First-principles data

BLYP predicts that hexagonal VN (vanadium nitride) in #186 has a volume of 11.2 Å³ per atom. Experimentally, VN (Fm-3m) has a volume of 8.79 Å³/atom (diffraction).

r2SCAN predicts that L10 FePd in P4/mmm has a density of states within about 0.2 eV of the Fermi level of 0.574 states/eV per atom, a mean Fermi velocity of 5.357 10⁵ m/s, a spin polarisation near the Fermi level of -55.05 % and a largest spin moment on one atom of 3.172 μB. Experiment gives FePd (P4/mmm) an ordered moment of 3.01 μB (for Fe, extrapolated from room temperature to 0 K, by neutron diffraction).

MACE-MPA-0 (machine-learned potential) predicts that NiSi2 in Fm-3m has a volume of 13.5 Å³ per atom. As measured, NiSi2 (Fm-3m) has a volume of 13.17 Å³/atom (diffraction).

HSE03 gives orthorhombic SnS (tin monosulfide) in #62 a calculated band gap of 0.87 eV. Experimentally, SnS (Pnma) has a band gap of 1.1 eV.

PBEsol predicts that a (0001) slab of Mg<sub>3</sub>Au (about 8 Å thick, with In for the outermost Mg) has a mean distance to the nearest neighbour of 2.744 Å, a height between the outermost atoms of 7.059 Å and a distance from a replaced site to the nearest atom of the rest of the film of 2.912 Å.

PBE predicts that a neutral Li interstitial in zincblende gallium antimonide (32-atom cell, Ga-rich) (remark: doubtful) has a defect formation energy of -0.45 eV.

r2SCAN+D3(BJ) predicts that a freestanding sheet of orthorhombic In<sub>2</sub>TeSe in #31 (2 layers) has an ionization potential of 5.55 eV.

LDA predicts that the (100) face of orthorhombic Ga<sub>2</sub>AlAs<sub>3</sub> in #44 (8.0 Å film) (remark: doubtful: it includes the strain energy of another functional's geometry) has a surface energy of 0.82 J/m².